{"formula": "Tl2SnF6", "sg": "Fm-3m", "xc": "PBEsol", "average volume per atom [Å³/atom]": 18}
{"formula": "Co3FePdNi3", "sg": "P4mm", "xc": "HSE06", "average volume per atom [Å³/atom]": 12}
{"formula": "La2Pd3CuIn4", "sg": "P-4m2", "xc": "r²SCAN", "average volume per atom [Å³/atom]": 23}
{"formula": "MnGa2SbO8", "sg": "Cmmm", "xc": "PET-OMat-S (machine-learned potential)", "average volume per atom [Å³/atom]": 11}
{"formula": "ordered Sn0.25Ge0.75O2", "sg": "C2/m", "xc": "rigid-ion Morse (force field)", "average volume per atom [Å³/atom]": 10}
{"formula": "MgTi2O4", "sg": "Fd-3m", "case": "+2.4% uniaxial strain along [111]", "xc": "PET-OMAD-S (machine-learned potential)", "average volume per atom [Å³/atom]": 11}
{"formula": "BaAg2SiO3Se", "sg": "Cmm2", "case": "-1% biaxial strain in the (100) plane", "xc": "PET-MAD-S 1.6 (machine-learned potential)", "average volume per atom [Å³/atom]": 18}
{"formula": "γ-Si3N4", "sg": "Fd-3m", "xc": "PBEsol", "average volume per atom [Å³/atom]": 8, "experimental value": "Si3N4 (P63/m): volume = 10.40 Å³/atom (295 K, diffraction)"}
{"formula": "CrNi3", "sg": "Pmmm", "case": "+1.5% biaxial strain parallel to (001)", "xc": "PBEsol", "average volume per atom [Å³/atom]": 11}
{"formula": "tetragonal SrSnO3", "case": "P = 3 GPa", "xc": "MACE-MPA-0 (machine-learned potential)", "average volume per atom [Å³/atom]": 13, "experimental value": "SrSnO3 (Pnma) at ambient pressure: volume = 13.07 Å³/atom (diffraction)"}
{"formula": "SiSn", "sg": "I-4", "case": "-0.8% biaxial strain in the (001) plane", "xc": "r²SCAN", "average volume per atom [Å³/atom]": 27}
{"formula": "Fe3Ge", "sg": "Fm-3m", "case": "+1.5% uniaxial strain along [111]", "xc": "MS2", "average volume per atom [Å³/atom]": 12, "experimental value": "unstrained Fe3Ge (P63/mmc): volume = 12.21 Å³/atom (diffraction)"}
{"formula": "Mg2Hg2SeTe3", "sg": "R3m", "xc": "r²SCAN", "average volume per atom [Å³/atom]": 33}
{"formula": "HfPd5Al4", "sg": "P4/mmm", "xc": "PBEsol", "average volume per atom [Å³/atom]": 15}
{"formula": "Nb4P5", "sg": "I4/m", "case": "+0.5% biaxial strain parallel to (001)", "xc": "PBEsol", "average volume per atom [Å³/atom]": 17}
{"formula": "Mg5NiIn", "sg": "P4/mmm", "xc": "TPSS", "average volume per atom [Å³/atom]": 21}
{"formula": "MoRh6Ga", "sg": "P4/mmm", "xc": "HSE06", "average volume per atom [Å³/atom]": 14}
{"formula": "Cs2NaBiBr6", "sg": "Fm-3m", "xc": "BEEF-vdW", "average volume per atom [Å³/atom]": 40}
{"formula": "Pb3BeS4", "sg": "P4/mmm", "xc": "PBEsol", "average volume per atom [Å³/atom]": 23}
{"formula": "Ti", "sg": "Fm-3m", "xc": "EAM (force field)", "average volume per atom [Å³/atom]": 18, "experimental value": "Ti (P63/mmc): volume = 17.64 Å³/atom (diffraction)"}
{"formula": "In3Al2N2P3", "sg": "R3m", "xc": "r²SCAN", "average volume per atom [Å³/atom]": 19}
{"formula": "K2TeCl4I2", "sg": "I4/mmm", "xc": "r²SCAN", "average volume per atom [Å³/atom]": 34}
{"formula": "C22H4F8O2", "sg": "P-1", "xc": "HSE06+D3(BJ)", "average volume per atom [Å³/atom]": 11, "experimental value": "volume = 11.08 Å³/atom (296 K, diffraction)"}
{"formula": "Ir3Pt2Al5", "sg": "P4/mmm", "case": "+2% biaxial strain parallel to (001)", "xc": "r²SCAN", "average volume per atom [Å³/atom]": 14}